DFT results

* K$_{3}$AlF$_{6}$ (Fm$\bar{3}$m): DFT (r2SCAN) calculated direct band gap 7.42 eV
* Se$_{2}$S (P1): hybrid DFT (HSE06) calculated direct band gap 2.13 eV, calculated E$_{g}$ (with SOC) 1.97 eV
* Na2NpSnO6 (P21/c): DFT (r2SCAN) calculated direct band gap 1.98 eV, calculated E$_{g}$ (with SOC) 1.76 eV
* Rb$_{3}$BAsP (Cc): hybrid DFT (HSE06) calculated direct band gap 2.48 eV, calculated E$_{g}$ (with SOC) 2.25 eV
* Na$_{3}$AsSe$_{4}$ (I$\bar{4}$3m): r²SCAN+rVV10 calculated direct band gap 0.84 eV
* C$_{16}$H$_{19}$BrFeO$_{3}$ (P2$_{1}$): hybrid DFT (HSE06) calculated direct band gap 4.99 eV, calculated E$_{g}$ (with SOC) 4.93 eV
* CsNp(PO$_{4}$)$_{2}$ (P$\bar{3}$): hybrid DFT (HSE06) calculated direct band gap 3.10 eV
* La$_{2}$ONAt (C2/m): hybrid DFT (HSE06) calculated direct band gap 3.25 eV, calculated E$_{g}$ (with SOC) 2.97 eV, calculated direct band gap with SOC 3.00 eV
* Cs$_{2}$Al(NO$_{3}$)$_{5}$ (P3$_{1}$21): hybrid DFT (HSE06) calculated direct band gap 5.09 eV, calculated E$_{g}$ (with SOC) 5.06 eV
* Ba$_{2}$Cu$_{2}$FeF$_{11}$ (P3$_{2}$): hybrid DFT (HSE06) calculated direct band gap 4.84 eV
* Na$_{2}$GeO$_{3}$ (Cmc2$_{1}$): hybrid DFT (HSE06) calculated direct band gap 5.16 eV, calculated E$_{g}$ (with SOC) 4.92 eV
* SnO (Pmn2$_{1}$): hybrid DFT (HSE06) calculated direct band gap 2.77 eV, calculated E$_{g}$ (with SOC) 2.00 eV, calculated direct band gap with SOC 2.69 eV [experimental value: SnO (P4/nmm): smallest direct gap 2.27 eV, band gap 0.7 eV]
* La$_{3}$SbN$_{2}$ (Pmmn): GW (G0W0 from HSE06) calculated direct band gap 0.37 eV, renormalisation factor Z at the valence-band maximum 0.75, quasiparticle weight at the conduction band minimum 0.76, calculated E$_{g}$ (with SOC) 0.39 eV, calculated direct band gap with SOC 0.39 eV
* LiIn$_{2}$AsO$_{6}$ (R3): DFT (r2SCAN) calculated direct band gap 2.73 eV
* Tl$_{2}$VCl$_{3}$F (Immm): r²SCAN+U+rVV10 calculated direct band gap 1.44 eV, calculated E$_{g}$ (with SOC) 1.18 eV
* Ce$_{3}$Pu$_{2}$O$_{9}$ (I$\bar{4}$m2): hybrid DFT (HSE06) calculated direct band gap 0.19 eV
* C12H10Cd2N16 (P-1): hybrid DFT (HSE06) calculated direct band gap 2.60 eV, calculated E$_{g}$ (with SOC) 2.57 eV
* NaAgBrCl (P$\bar{6}$m2): hybrid DFT (HSE06) calculated direct band gap 3.21 eV, calculated E$_{g}$ (with SOC) 3.03 eV
* MnTi$_{3}$V$_{2}$(PO$_{4}$)$_{6}$ (R3): hybrid DFT (HSE06) calculated direct band gap 1.67 eV
* KLiCdS2 (C2/m): hybrid DFT (HSE06) calculated direct band gap 3.03 eV, calculated E$_{g}$ (with SOC) 3.02 eV
* ZrSnBr$_{6}$ (C2/m): hybrid DFT (HSE06) calculated direct band gap 2.58 eV, calculated E$_{g}$ (with SOC) 2.51 eV, calculated direct band gap with SOC 2.53 eV
* LiURuO$_{6}$ (P$\bar{3}$1c): DFT (r2SCAN) calculated direct band gap 1.24 eV, calculated E$_{g}$ (with SOC) 0.94 eV
* CdAlNpO6 (P-31c): hybrid DFT (HSE06) calculated direct band gap 2.71 eV, calculated E$_{g}$ (with SOC) 2.42 eV, calculated direct band gap with SOC 2.49 eV
* RbAg$_{2}$TaS$_{4}$ (Ama2): hybrid DFT (HSE06) calculated direct band gap 3.09 eV, calculated E$_{g}$ (with SOC) 3.00 eV, calculated direct band gap with SOC 3.06 eV